First-principles data

At the vdW-DF-cx level, stannite ZnCu₂GeTe₄ (remark: doubtful: it includes the strain energy of another functional's geometry) shows a formation energy from the elements of -0.09 eV/atom.
According to PBEsol, Co2Si (space group Fm-3m) has a mean atomic volume of 11.8 Å3/atom. In experiments on Co2Si (Pnma), the volume is 10.89 Å³/atom (diffraction).
At the MS2 level, LuBaTe₂ (space group R-3m, #166) (remark: doubtful: it includes the strain energy of another functional's geometry) shows a formation energy from the elements of -1.50 eV/atom.
According to r2SCAN, RhIrMo₂ (space group P4/mmm, #123) ((001) plane strained biaxially by +2.4%) has a lattice parameter along the a axis of 3.970 Å, a c lattice constant of 3.821 Å, a density of 13.43 g/cm3, an average distance from each atom to its closest neighbor of 2.755 Å, a minimum first-shell distance around Mo of 2.755 Å and a distance from Mo to its farthest first-shell neighbor of 2.807 Å.
At the PBEsol level, ordered PtI₀.₇₅Br₁.₂₅ (space group P1, #1) shows a formation energy from the elements of -0.34 eV/atom.
At the PET-OMat-S (machine-learned potential) level, NaRbZnS2 (space group P3m1) shows a lowest Γ-point phonon frequency excluding acoustic modes (imaginary reported as negative) of 56.13 cm^-1.
According to HISS, ordered ScSi₁.₅Ge₀.₅ (space group R-3m, #166) (remark: without LO-TO splitting) has a top zone-centre optical mode of 429 cm^-1.
According to r2SCAN+rVV10, ordered Ge₀.₂₅Sn₀.₇₅O (space group Amm2, #38) has a density of 6.251 g/cm3, an average distance from each atom to its closest neighbor of 2.118 Å, a lattice parameter along the a axis of 3.848 Å, a c lattice constant of 9.401 Å and a mean distance between the germanium site and the 4 closest atoms of 2.066 Å.
At the r2SCANh level, Ga2Al5P4Sb3 (space group R3m) shows a computed minimum direct band gap of 0.618 eV.
At the PBEsol level, Rh₂TiY (space group P4/mmm, #123) shows a C13 of 120.3 GPa, a C33 of 234.9 GPa, a C44 of 42.71 GPa, an intraband plasma frequency ωp (isotropic average) of 4.361 eV, an in-plane Drude plasma frequency of 4.162 eV and a c-axis Drude plasma frequency of 4.734 eV.
According to PBEsol, Cd₃BeSeTe₃ (space group Pmm2, #25) has a lowest Γ-point phonon frequency excluding acoustic modes (imaginary reported as negative) of 27.11 cm^-1.
At the MACE-MPA-0 (machine-learned potential) level, YLaSbC₂ (space group I4mm, #107) shows a formation energy from the elements of 0.30 eV/atom.
According to r2SCAN, Sn2GePb5 (space group Cmm2) (+3% biaxial strain in the (001) plane, other dimensions held) (remark: without LO-TO splitting) has a top zone-centre optical mode of 168 cm^-1.
At the RPA@r2SCAN level, GeSi₅C₆ (space group R3, #146) shows a formation energy from the elements of -0.23 eV/atom.
At the LDA level, Cd₅MgSe₄Te₂ (space group P3m1, #156) (remark: doubtful: the gap is so narrow that the bands may be crossed or inverted) shows a computed bandgap energy of 0.05 eV.
At the HISS level, Sc2NbVO7 (space group Cm) shows a computed bandgap energy of 4.29 eV.
At the HSE06 level, InGe (space group Fd-3m) shows a computed bandgap energy of 0.00 eV.
At the PET-OMat-S (machine-learned potential) level, SrNiZnAl2 (space group I4mm) shows a B0 of 62 GPa.
According to PBEsol, Pb2SeTe (space group R-3m) (-1.5% biaxial strain in the (0001) plane) (remark: without LO-TO splitting) has a top zone-centre optical mode of 143 cm^-1.
According to HSE06, Bi₃InSb₄O₁₂ (space group P1, #1) has a computed bandgap energy of 3.46 eV.
At the M08-SO level, spinel sodium wolframate shows a computed bandgap energy of 9.08 eV.
According to SevenNet-l3i5 (machine-learned potential), GaOsZr (space group P-62m, #189) has a B0 of 182 GPa.
According to HSE06, Zr₅Si (space group R32, #155) has a density of electronic states g(E) within roughly 0.2 eV on either side of the Fermi level of 0.552 states/eV per atom.
According to HSE06, Pb₂PtCaO₆ (space group Cmmm, #65) (uniaxial strain ∥ [100]: +4.5%, transverse dimensions constant) (remark: without LO-TO splitting) has a top zone-centre optical mode of 615 cm^-1.
At the TASK level, SnNa₂TeO₆ (space group R3, #146) (remark: doubtful) shows a hole conductivity effective mass (directional harmonic mean) of 5.649 mₑ.
According to PBEsol, Co2PtNiAlSi (space group I212121) (-0.5% biaxial strain in the (100) plane) (remark: without LO-TO splitting) has a top zone-centre optical mode of 440 cm^-1.
At the PBEsol level, Ru₂GaV (space group P4/mmm, #123) shows a C13 of 188.3 GPa, a C33 of 401.4 GPa, a C44 of 118.7 GPa, a Poisson's ratio from the Hill-averaged bulk and shear moduli of 0.317, a longitudinal wave velocity of the polycrystalline aggregate of 6.296 km/s and a polycrystalline shear wave velocity of 3.258 km/s.
According to PBEsol+SOC, Rb2Na2HgAs2 (space group R-3m) has a mean atomic volume of 34.8 Å3/atom.
According to RS-DDH, CaSrNI (space group R3m, #160) has a computed minimum direct band gap of 3.398 eV.
At the PBEsol level, In₂BN₂P (space group Imm2, #44) (remark: without LO-TO splitting) shows a top zone-centre optical mode of 888 cm^-1.
At the PBEsol level, PtAgWV (space group Pmmm, #47) shows a Poisson's ratio from the Hill-averaged bulk and shear moduli of 0.327, a longitudinal wave velocity of the polycrystalline aggregate of 4.957 km/s, a polycrystalline shear wave velocity of 2.512 km/s and a θD from the mean sound velocity of 341.5 K.
At the r2SCAN level, Rb2SnMg2Te4 (space group C2/m) shows a mean distance between the magnesium site and the 4 closest atoms of 2.820 Å.